formula	symmetry	system	experiment	method	remark	result
t-ZrO<sub>2</sub> (100) slab in vacuum (P42/nmc, 3 cation layers)	-	indexed with a = 3.6 Å, b = 3.6 Å, c = 5.2 Å, no adsorbates	-	r²SCAN+rVV10	not checked against measurements; the film left that phase as it relaxed, and what it became depends on the search	surface excess energy per unit area relative to the parent crystal, averaged over both sides 1.603 J/m²; excess energy over the monoclinic bulk crystal (space group P21/c) 1308.5 meV per cation; absolute difference in E<sub>vac</sub> between the top and bottom surfaces 0.09 eV
perovskite compound BaZrO<sub>3</sub>	-	biaxially strained (001) film, ε = 0%, space group C2/m, pseudo-cubic frame with a ≤ b	-	LDA	the same calculation in r2SCAN+rVV10 missed its lab check; its symmetry isn't settled; r2SCAN+rVV10 missed a lab check of how strain shifts anatase's soft mode	frequency of the soft mode polarized along a 108 1/cm; polar soft-mode frequency ω<sub>SM</sub> along b 109 1/cm; soft-mode frequency along the c axis 122 1/cm; proportion of the ionic dielectric response along a arising from the soft phonon 0.52; soft-mode dielectric strength normalised to the sum over all polar phonons (E ∥ b) 0.58; soft-mode dielectric strength normalised to the sum over all polar phonons (E ∥ c) 0.40
Ru	P63/mmc	neutral Ru vacancy	-	optB86b-vdW on r²SCAN geometries	not checked against measurements	formation energy E<sub>f</sub> 2.93 eV
amorphous InGaZnO<sub>4</sub> (a-InGaZnO<sub>4</sub>)	-	O atom (bonded to 2 Ga and 2 Zn; 3.61 Å from the defect) at interstitial H (charge -1; as a hydroxyl; nearest metals Ga at 2.3 Å, Ga at 2.4 Å, Ga at 2.7 Å, Zn at 2.7 Å and Zn at 2.7 Å)	-	r²SCAN	not checked against measurements; a learned potential made the glass; the structure isn't a minimum in HSE06; it may ionize in a larger cell; metals trap two of the electrons, and in HSE06 such forms are almost never as stable as charge +1; includes a lasting rearrangement of the glass; without the cell's charged background, about 0.2 eV higher per unit of positive charge; with the core hole its sign may differ	initial-state oxygen 1s core-electron binding energy minus its mean value in the film without defects 0.44 eV; ΔE<sub>B</sub>(O 1s, initial state) with respect to the same site in the defect-free cell 0.44 eV
initially clean GaAs(110) with 6.7 adsorbed HF molecules per nm²	-	removal of one surface atom as GaF3(g), periodic surface cell, 1.35 nm² in area	-	HSE06//r²SCAN+rVV10	not checked against measurements; an upper bound	energy required for removal at the least strongly held site found, any ligands being taken from the surface 2.45 eV
gas-phase reaction SiF3(Me-amd) → SiF2(Me-amd) + F	-	Me-amd: N,N'-dimethylacetamidinato	-	a collision-limit estimate on CCSD(T)//PBE0-D3(BJ)	not checked against measurements	upper-bound log10 k(p→∞) at 200 °C, with k in s⁻¹ -56.6; upper-bound log10 k(p→∞) at 300 °C, with k in s⁻¹ -43.6; upper-bound log10 k(p→∞) at 400 °C, with k in s⁻¹ -34.4
BaGe	Cmcm	axes c < a < b	a = 5.062, b = 11.954, c = 4.301 Å (X-ray diffraction, on the paper's own axes)	GGA-PBEsol	-	lattice parameter along the a axis 4.981 Å; unit-cell edge length b 11.975 Å; lattice parameter c 4.234 Å
4H-carborundum	P6<sub>3</sub>mc, #186	pair made of a Ti atom occupying a Si lattice site and a vacant C site, on a hexagonal C lattice site and a quasi-cubic Si lattice site, total spin moment 1 μB in the -1 charge state and 0 μB in the -2 charge state	-	HSE	such barriers missed their lab check, and real ones can be far lower	classical thermal barrier for electron capture from the 1D configuration-coordinate model, starting charge state -1 0.06 eV; Marcus-theory energy barrier to electron capture, initial charge -1 0.05 eV; Marcus hole-capture barrier, q = -2 2.26 eV
thermal-mode ALD of Mo<sub>3</sub>Si, step 1 Mo(C<sub>6</sub>H<sub>6</sub>)<sub>2</sub>, step 2 SiH<sub>4</sub>, step 3 H<sub>2</sub>, on the Si-terminated Mo<sub>3</sub>Si(110) growth surface	-	doses: 10 Pa for 2 s then 100 Pa for 10 s then 100 Pa for 10 s, with 5 s purges	-	a mean-field microkinetic model on optB88-vdW//rev-vdW-DF2 (worse than guessing on published processes)	this model missed its lab check; the model has no sink for the precursor's carbon, so any that stays limits growth; no growth of Mo3Si, with solid SiC favoured; that may be false, as this functional puts deposition too far uphill; the lack of growth may be false, as a ligand can't leave in the model	net per-cycle Mo growth at 100 °C 0.00 atoms/nm²; net per-cycle Si growth at 100 °C 0.00 atoms/nm²; net per-cycle Mo growth at 200 °C 0.00 atoms/nm²; net per-cycle Si growth at 200 °C 0.0056 atoms/nm²
[Ta(C<sub>10</sub>H<sub>12</sub>N<sub>2</sub>O<sub>8</sub>)(OH)(H<sub>2</sub>O)]⁰(aq)	-	square antiprismatic, singlet, ligand bound by 2 amine N and 4 carboxyl O; ligand, in any protonation state: ethylenediaminetetraacetate	-	B3LYP-D4/C-PCM with 12 explicit outer waters	-	avg. d(Ta–O_carboxyl) 2.071 Å; d<sub>av</sub>(Ta–N_amine) 2.447 Å; mean Ta–O(hydroxido) bond length 1.965 Å; mean Ta–O(H2O) bond length 2.162 Å; total number of HBs donated to the outer solvating waters 3; number of hydrogen bonds accepted from outer-sphere water molecules 7
free-standing wz-ZnO(11-20) (bulk space group P6_3mc, thickness of 3 cation layers)	-	uncovered surfaces	-	r²SCAN+rVV10	not checked against measurements	specific surface energy (mean of both faces) 1.38 J/m²; total energy with respect to the bulk wurtzite structure (space group P63mc) 833.7 meV per cation; absolute difference in E<sub>vac</sub> between the top and bottom surfaces 0.00 eV
amorphous SiO<sub>2</sub> surface at a coverage of 4.1 OH per nm²	-	Si atom (in C4H11O2Si; bonded to 2 O and C, and to O of the surface) of the adsorbed product of the step O-Si(nPr)(OMe)2* + H2O → O-Si(nPr)(OH)(OMe)* + MeOH (earlier: Si(nPr)(OMe)3 binds at O-H and loses OMe as MeOH), coverage 0.69 × 10¹⁴ cm⁻²	-	HSE06 ΔSCF on r²SCAN+rVV10 geometries	not checked against measurements; one small patch, and a learned potential made the glass; the surface is metastable, as it has a lower form; the product may have lower forms	core-level Si 2p3/2 binding-energy shift (relative to Si bonded to 3 O and C in gaseous Si(nPr)(OMe)3) 0.36 eV
amorphous In-Ga-Zn-O (In:Ga:Zn = 2:1:2)	-	O atom (neighbours Ga at 1.92 Å (which has 5 O), Ga at 2.05 Å (5 O), In at 2.40 Å (7 O), In at 2.44 Å (6 O)), pristine structure from quench run 1, 1 eV line broadening, absolute energy scale set by the measured peak of ZnO	-	r²SCAN with half a core hole	not checked against measurements; a learned potential made the glass	O K-edge XANES peak height (absolute cross section, peak 1 of 2) 1.05 Mb; σ<sub>peak</sub> (O K-edge, 2nd of 2 peaks) 1.06 Mb
hydroxyl-covered monoclinic HfO<sub>2</sub>(-111) with OH densities of 2.3 nm⁻² (terminal) and 2.3 nm⁻² (bridging)	-	surface Hf atom (bonded to 5 O, and to O of the adsorbate; 1.5 Å below the adsorbate-free surface's top heavy atom) beside intact adsorbed MeCHO, coverage 0.76 × 10¹⁴ cm⁻²	-	PBEsol ΔSCF on r²SCAN+rVV10 geometries	its lab check passed, but had no case like this; a bond of the surface opens; less sure for a transition metal in a compound	Hf 4f7/2 CLS relative to the substrate component -0.11 eV
amorphous In-Ga-Zn oxide (In:Ga:Zn = 1:1:2)	-	In atom (bonded to 6 O at 2.07 to 2.33 Å), defect-free, quenched sample 1	-	r²SCAN with semicore states	such values missed their lab check, which had only other elements; a learned potential made the glass	C_Q (e²qQ/h) of ¹¹⁵In 205 MHz
a shorted capacitor of wurtzite AlN (0001) between Rh(110) electrodes	-	8 cation planes thick, fcc Rh strained to fit the film, abrupt single-domain model	-	PBEsol on r²SCAN+rVV10 geometries	the same calculation in HSE06 missed its lab check	Φ<sub>n</sub> (P pointing away from the interface) 3.04 eV; electron SBH at the interface on the head side of the polarization vector 2.10 eV; hole barrier height for polarization directed away from the interface 1.15 eV; φ<sub>Bp</sub> at the interface where P points from the film into the electrode 2.09 eV
the gas-phase dissociative electron attachment e⁻ + Y(SiH3)Cl2 → YCl2⁻ + SiH3	-	-	-	PBE0-D3(BJ)//ωB97X-D3(BJ)	not checked against measurements	thermochemical threshold E<sub>th</sub>(0 K) 1.03 eV
SiO<sub>2</sub>/4H-SiC(11-20)	-	added F atom (bonded to 1 Si at 1.58 Å; 0.6 Å into the amorphous SiO2 from the interface) at a Si dangling bond (backed by three C) with added F (charge +1; spin moment 1 μB; at the interface) in a stack	-	HSE06 ΔSCF	atoms' shifts narrowly missed their lab check; one small model of the interface; the mean of any spin-split line; includes a wider rearrangement of the stack	F 1s binding energy relative to the 4H-SiC valence band maximum, calibrated to one measured line 684.65 eV
the gas-phase dissociative ionization e⁻ + P(SiH3)3 → P(SiH3)2 + SiH3⁺ + 2 e⁻	-	-	-	CCSD(T)//ωB97X-D3(BJ)	not checked against measurements	thermochemical threshold E<sub>th</sub>(0 K) 11.23 eV
dissociation of adsorbed CH<sub>2</sub>CH<sub>2</sub>I into adsorbed CH<sub>2</sub>ICH and H on Mo(110)	-	-	-	optB88-vdW//rev-vdW-DF2	the same calculation in rev-vdW-DF2 missed its lab check; a reactant or product has no intact minimum	activation barrier relative to the adsorbed reactant 0.53 eV
dissociation of adsorbed CHOH into adsorbed COH and H on Ni(111)	-	-	-	harmonic transition-state theory on r²SCAN+rVV10//rev-vdW-DF2	the same calculation in rev-vdW-DF2 missed its lab check on barriers	log10(k<sub>1</sub>/s⁻¹), forward step, T = 200 °C 12.5; log10(k<sub>1</sub>/s⁻¹), forward step, T = 300 °C 12.6; log10(k<sub>1</sub>/s⁻¹), forward step, T = 400 °C 12.7; log10 of the backward rate constant in site⁻¹ s⁻¹ at 300 °C and unit coverages 5.8
isolated neutral Cr–Te atom pair	-	state: lowest found, energy reference: free atoms	-	scalar-relativistic ωB97M-V	not checked against measurements	two-body interaction energy at 0.3 Å separation 7963.4 eV; two-body interaction energy at 0.35 Å separation 5378.7 eV; two-body interaction energy at 0.4 Å separation 3778.9 eV; two-body interaction energy at 0.45 Å separation 2739.6 eV; two-body interaction energy at 0.5 Å separation 2008.7 eV; two-body interaction energy at 0.6 Å separation 1088.1 eV
[Ru(O<sub>2</sub>CH)]⁻ → O<sub>2</sub>CH + Ru⁻ (gas phase)	-	-	-	ωB97M-V//ωB97X-D3(BJ)	not checked against measurements; an atom's spin-orbit lowering may be too small	D(0 K) 4.02 eV
amorphous In-Ga-Zn oxide (In:Ga:Zn = 3:1:1)	-	In atom (bonded to 6 O at 2.05 to 2.47 Å), defect-free, quenched sample 1	-	HSE06 on r²SCAN geometries	such values missed their lab check, which had only other elements; a learned potential made the glass	C_Q (e²qQ/h) of ¹¹⁵In 304 MHz